Simulation summary

[HSE06] tetragonal silicon disulfide (space group I4̄2d): calculated minimum direct band gap = 4.42 eV, mass per unit volume = 2.26 g/cm³, E_hull (compound itself excluded from the hull) = 55 meV/atom [experimental value: SiS2 (orthorhombic, Ibam): density 2.02 g/cm³]
[HSE06] YAlS3 (space group Pnma): calculated minimum direct band gap = 3.27 eV
[r2SCANh] Ba₃SnN (space group P2₁/c): calculated minimum direct band gap = 0.66 eV, mass per unit volume = 5.35 g/cm³, E_hull (compound itself excluded from the hull) = 45 meV/atom
[HSE06] Ga₂CS (space group I4̄2d): calculated minimum direct band gap = 2.53 eV
[HSE06] orthorhombic distrontium germanide: calculated minimum direct band gap = 0.78 eV
[HSE06] M'-YTaO4 (space group P2/c): calculated minimum direct band gap = 6.13 eV, calculated Eg^SOC = 5.68 eV [experimental value: band gap 5.1 eV (powder, absorption edge and luminescence excitation); YTaO4 (C2/c): optical gap 5.0 eV (single crystal, absorption edge from Tauc plots of polarized transmittance)]
[HSE06] ZnScGaO4 (space group R3m): calculated minimum direct band gap = 4.21 eV
[HSE06] Li₅NbO₅ (space group C2/m): calculated minimum direct band gap = 4.77 eV
[HSE06] lithium zinc germanate (space group Pc): calculated minimum direct band gap = 5.09 eV
[HSE06+D3] Ag₂CdSnSe₂S₂ (space group C2): calculated minimum direct band gap = 1.09 eV, mass per unit volume = 5.52 g/cm³, E_hull (compound itself excluded from the hull) = 24 meV/atom
[r2SCAN+D4] GaSiTe (space group R3̄m): calculated minimum direct band gap = 1.29 eV
[HSE06] Sn₂Te₃ (space group Pnma): calculated minimum direct band gap = 0.39 eV, calculated Eg^SOC = 0.05 eV, mass per unit volume = 6.12 g/cm³, E_hull (compound itself excluded from the hull) = 47 meV/atom
[HSE06] TbAgO₂ (space group R3̄m) (remark: 4f levels left out): calculated minimum direct band gap = 4.31 eV
[HSE06] Mn₂InCr₃Se₈ (space group R3̄m): calculated minimum direct band gap = 1.49 eV
[HSE06] SmTiO₃Cl (space group C2/m) (remark: 4f levels left out): calculated minimum direct band gap = 5.05 eV, calculated Eg^SOC = 5.02 eV
[HSE06] KTbTe₄ (space group P4/nbm) (remark: 4f levels left out): calculated minimum direct band gap = 1.59 eV
[HSE06] aluminum monoselenide (space group P6₃/mmc): calculated minimum direct band gap = 2.91 eV
[r2SCAN] wurtzite-derived Zn₂PN₃: calculated minimum direct band gap = 3.85 eV
[r2SCANh] Cs₃IO₅ (space group P4/nmm): calculated minimum direct band gap = 3.27 eV, calculated Eg^SOC = 3.28 eV, mass per unit volume = 5.02 g/cm³, E_hull (compound itself excluded from the hull) = 13 meV/atom
[r2SCANh] Zn₃BeS₄ (space group I4̄2m): calculated minimum direct band gap = 4.04 eV, mass per unit volume = 3.81 g/cm³, E_hull (compound itself excluded from the hull) = 13 meV/atom
[HSE06] Bi2Ge2S5 (space group P-3m1): calculated minimum direct band gap = 1.09 eV
[HSE06] CaLaMgTaO₆ (space group Pc): calculated minimum direct band gap = 5.97 eV, calculated Eg^SOC = 5.90 eV, mass per unit volume = 6.47 g/cm³, E_hull (compound itself excluded from the hull) = -16 meV/atom
[r2SCAN] MgCdSe₂ (space group Pna2₁): calculated minimum direct band gap = 2.20 eV
[HSE06] LaGaSe₂ (space group R3̄m): calculated minimum direct band gap = 2.19 eV